When tetragonal Co₂MgSc₃ [P4/mmm] is calculated with DFT (r2SCAN), the crystallographic density Dx is 4.17 g/cm^3, the energy above the lowest-energy combination of other phases is -5 meV per atom, the cohesive energy is 4.13 eV per atom and the electronic DOS g(EF) is 0.34 per eV per atom.

When tetragonal Co₂Fe₈Ba₅As₁₀ [I4/m] (double counting: fixed, bands: r2scan, kelvin: 600) is calculated with r2SCAN+DMFT at 600 K with a fixed double counting, paramagnetic, the DMFT-calculated electronic gap of the paramagnet is 0.0 eV, the maximum persistent local magnetic moment along one axis in the paramagnetic state (DMFT) is 1.02 μ_B and the maximum instantaneous local moment along a single axis (DMFT) is 2.14 μ_B.

When the tetragonal Sn₂BiNaTe₄ (100) surface [P4/mmm] is calculated with r2SCAN+rVV10, the specific surface energy is 0.31 J m-2.

When monoclinic Ti₃O₅ [Cm] is calculated with r2SCAN+U, the site magnetic moment (max.) is 0.65 μ_B, the spontaneous magnetization is 0.00 T and the magnetic energy difference ΔE = E_other − EFM (lowest-energy other order) is -8 meV per magnetic atom.

We ran DFT (r2SCAN) on cubic Al₃Co₈Fe₄P [Pm3̄m] and found that its site magnetic moment (max.) is 3.06 μ_B, its spontaneous magnetization is 1.43 T, its absolute value of the spin polarization at EF is 100 % and its magnetic energy difference ΔE = E_other − EFM (lowest-energy other order) is 132 meV per magnetic atom.

We ran DFT (r2SCAN) on K2NiP [Cmcm] and found that its crystallographic density Dx is 2.74 g/cm^3, its energy above the lowest-energy combination of other phases is 48 meV per atom and its electronic DOS g(EF) is 0.26 per eV per atom.

When hexagonal HfAg₂O₃ [P6₃cm] is calculated with DFT (r2SCAN), the crystallographic density Dx is 8.03 g/cm^3, the energy above the lowest-energy combination of other phases is 35 meV per atom and the cohesive energy is 5.38 eV per atom.

We ran DFT (r2SCAN) on A15 Nb3Sn [Pm-3n] and found that its atomic volume is 18.6 A^3/atom. Experimentally, it has a volume of 18.49 Å³/atom (diffraction).

We ran r2SCANh on Sr3Sm4O9 [R3] (remark: 4f levels left out) and found that its computed minimum vertical gap between the valence and conduction bands is 4.80 eV and its computed Eg (with SOC) is 4.75 eV.

When triclinic Cu₂AgSbO₄ [P1̄] (without spin polarization) is calculated with r2SCAN+rVV10, the formation energy is -0.85 eV per atom.

We ran r2SCAN+U on FeSc2Ga2O6N [P63mc] and found that its formation energy is -2.51 eV per atom.

We ran r2SCAN+rVV10 on cubic Pt₃SrSe₄ [Pm3̄n] and found that its net spin moment is 0.00 μB per atom.

We ran DFT (r2SCAN) on cotunnite-type PbF₂ and found that its K0 is 52 GPa. As measured, PbF2 (Pnma) has a bulk modulus of 47 GPa (cotunnite type, orthorhombic, high-pressure synchrotron powder XRD).

We ran DFT (r2SCAN) on trigonal AlRhSr [P3m1] (remark: the magnetic order is undecided) and found that its site magnetic moment (max.) is 0.12 μ_B, its spontaneous magnetization is 0.00 T and its absolute value of the spin polarization at EF is 13 %.

When the trigonal Ni₅P₄ (101̄0) surface [P3m1] (without spin polarization) is calculated with DFT (r2SCAN), the specific surface energy is 0.89 J m-2.

We ran r2SCAN+rVV10 on orthorhombic TiCuBiO₄ [Aem2] and found that its crystallographic density Dx is 7.17 g/cm^3, its energy above the lowest-energy combination of other phases is 39 meV per atom and its cohesive energy is 5.32 eV per atom.

We ran DFT (r2SCAN) on hexagonal Fe₅Nb₂Zr [P6₃mc] and found that its site magnetic moment (max.) is 2.62 μ_B, its spontaneous magnetization is 1.01 T, its absolute value of the spin polarization at EF is 18 % and its magnetic energy difference ΔE = E_other − EFM (lowest-energy other order) is 32 meV per magnetic atom.

We ran DFT (r2SCAN) on cubic TiSi₂N₄ [Fd3̄m] and found that its shear modulus is 141 GPa and its E-modulus is 363 GPa.

When monoclinic IrSr₂O₅ [P2₁/c] is calculated with hybrid DFT (HSE06), the site magnetic moment (max.) is 1.12 μ_B, the spontaneous magnetization is 0.00 T and the magnetic energy difference ΔE = E_other − EFM (lowest-energy other order) is -12 meV per magnetic atom.

We ran DFT (r2SCAN) on W2N3 [P6322] and found that its net spin moment is 0.00 μB per atom.

When orthorhombic GeSeS [I2₁2₁2₁] is calculated with r2SCAN+rVV10, the atomic volume is 25.2 A^3/atom.

We ran DFT (r2SCAN) on Ba3ScRhBi4 [P21/m] and found that its atomic volume is 35.8 A^3/atom.

We ran r2SCAN+rVV10 on monoclinic HfPtTeSe₆ [Pm] and found that its net spin moment is 0.00 μB per atom.

When orthorhombic BiNi₂ [Pmma] is calculated with the learned potential PET-OMATPES, at its own relaxed structure and not DFT's, the MLIP-relaxed volume is 19.55 A^3/atom, the formation energy from a machine learning potential at its own optimized geometries is 0.035 eV per atom and the machine-learned force field energy above the hull of competing phases at MLFF-optimised geometries is 35 meV per atom.